{"compound": "WS2", "system": "two-dimensional (2D) nanosheet, +1% in-plane biaxial strain", "method": "WC", "ionization potential [eV]": 5.74}
{"compound": "RbLiTe2", "space_group": "P63/mmc", "system": "at 1.5 GPa", "method": "HSE06", "theoretical smallest direct gap [eV]": 0.461}
{"compound": "Al2NAs", "space_group": "Cm", "system": "lattice parameters set to Ga2NAs values", "method": "WC", "density of states within about 0.4 eV of the Fermi level [states/eV per atom]": 0.054}
{"compound": "matlockite (PbFCl)", "space_group": "P4/nmm", "system": "pressurized to 4 GPa", "method": "PBEsol", "volume [Å³/atom]": 18.7, "measured": "PbFCl (P4/nmm) at ambient pressure: volume 20.40 Å³/atom (diffraction)"}
{"compound": "ordered CdS0.5Se0.5", "space_group": "P4/mmm", "system": "[001] axis strained uniaxially by +0.8%", "method": "r²SCAN+D4", "remark": "without LO-TO splitting", "highest zone-center phonon [cm-1]": 200}
{"compound": "ordered Si0.5Ge0.5", "space_group": "Pmma", "system": "-2.4% equibiaxial strain in (100)", "method": "GFN1-xTB (tight binding)", "volume [Å³/atom]": 22.5}
{"compound": "ZrBaPCl", "space_group": "R3m", "method": "PBE", "remark": "doubtful: it includes the strain energy of another functional's geometry", "formation energy [eV/atom]": -1.28}
{"compound": "AlVHf3Si3", "space_group": "Pm", "method": "PBEsol", "shortest distance from V to its first shell of neighbours [Å]": 2.540, "longest distance from V to its first shell of neighbours [Å]": 2.792}
{"compound": "Al2YN3", "space_group": "Immm", "method": "optB88-vdW", "volume [Å³/atom]": 10.8}
{"compound": "CoSi", "space_group": "Fm-3m", "method": "rSCAN", "density of states within about 0.2 eV of the Fermi level [states/eV per atom]": 0.685, "mean Fermi velocity [10⁵ m/s]": 4.711}
{"compound": "Mn2CoNiGe2", "space_group": "P-6m2", "system": "-0.5% biaxial strain in the (0001) plane", "method": "PBEsol", "magnetic moment [μB/atom]": 0.90}
{"compound": "NbTaO5", "space_group": "Cm", "method": "rSCAN", "electron effective mass [m_e]": 0.58}
{"compound": "Mn6GaBi", "space_group": "P-6m2", "method": "PBE", "lattice constant a [Å]": 5.419, "lattice constant c [Å]": 4.271, "density [g/cm³]": 9.299, "mean distance to the nearest neighbour [Å]": 2.534}
{"compound": "TiSrY2O6", "space_group": "R32", "method": "PBEsol", "formation energy [eV/atom]": -3.12}
{"compound": "Sn2HfSe6", "system": "two-dimensional (2D) nanosheet", "method": "PW91", "theoretical band gap [eV]": 0.31}
{"compound": "ordered PbSe0.25Te0.75", "space_group": "C2/m", "method": "HSE06@PBE", "theoretical band gap [eV]": 1.01}
{"compound": "ZrSi2N4", "space_group": "Cc", "method": "PBE", "formation energy [eV/atom]": -1.04}
{"compound": "HgCsSb", "space_group": "P6_3/mmc", "method": "revPBE", "lowest optical phonon at the zone centre (negative if imaginary) [cm⁻¹]": 21.62}
{"compound": "K2AuBi", "space_group": "F-43m", "method": "r2SCAN", "density [g/cm³]": 6.986, "mean distance to the nearest neighbour [Å]": 3.343, "lattice constant a [Å]": 7.721, "mean distance from the K site to its 8 nearest neighbours [Å]": 3.343}
{"compound": "ScCuCl2Br2", "space_group": "Cm", "method": "PBE+D3(BJ)", "formation energy [eV/atom]": -1.47}
{"compound": "Sn2CGe", "space_group": "P-6m2", "method": "r2SCAN", "density of states within about 0.2 eV of the Fermi level [states/eV per atom]": 0.607}
{"compound": "ordered In0.25Ga0.5Al0.25As", "space_group": "R3m", "system": "[0001] axis strained uniaxially by -1%", "method": "PBE", "volume [Å³/atom]": 25.0}
{"compound": "CuPt-ordered In0.5Ga0.5Sb", "space_group": "R3m", "system": "+1% equibiaxial strain in (11-20)", "method": "PET-OMat-S (machine-learned potential)", "volume [Å³/atom]": 33.8}
{"compound": "SnGe3O8", "space_group": "P2", "system": "+1% uniaxial strain along [001]", "method": "PBEsol", "lowest optical phonon at the zone centre (negative if imaginary) [cm⁻¹]": 159.4, "mean electronic relative permittivity": 4.697, "long-wavelength refractive index (mean over directions)": 2.167}
{"compound": "ordered MnZr0.5Ti0.5O3", "space_group": "R3", "method": "PET-OMat-S (machine-learned potential)", "volume [Å³/atom]": 12.0}
{"compound": "VTaC", "space_group": "P-3m1", "method": "SCAN", "volume [Å³/atom]": 12.2}
{"compound": "ordered Cd1.5Mg0.5GeO3", "space_group": "P4mm", "system": "lattice parameters set to Cd3Sn2MgO6 values", "method": "rVV10", "theoretical band gap [eV]": 0.00}
{"compound": "HfPtSe3Te", "system": "sheet", "method": "LDA", "remark": "doubtful", "density of states within about 0.2 eV of the Fermi level [states/eV per atom]": 0.152}
{"compound": "Ni4CoSi10", "space_group": "Immm", "method": "PBEsol", "longest distance from Si to its first shell of neighbours [Å]": 2.709}
{"compound": "ordered Hf0.5Zr0.5O2", "space_group": "P2_1", "system": "-3.6% equibiaxial strain in (001)", "method": "PBEsol", "lattice constant a [Å]": 4.919, "lattice constant b [Å]": 5.000, "lattice constant c [Å]": 5.454, "density [g/cm³]": 8.354, "mean distance to the nearest neighbour [Å]": 2.025, "shortest distance from O to its first shell of neighbours [Å]": 1.982}
{"compound": "Ta2SiN", "space_group": "P4/mmm", "method": "PBE", "formation energy [eV/atom]": 0.01}
{"compound": "VAlC2", "space_group": "P3m1", "method": "PET-OMat-S (machine-learned potential)", "lowest optical phonon at the zone centre (negative if imaginary) [cm⁻¹]": 93.83}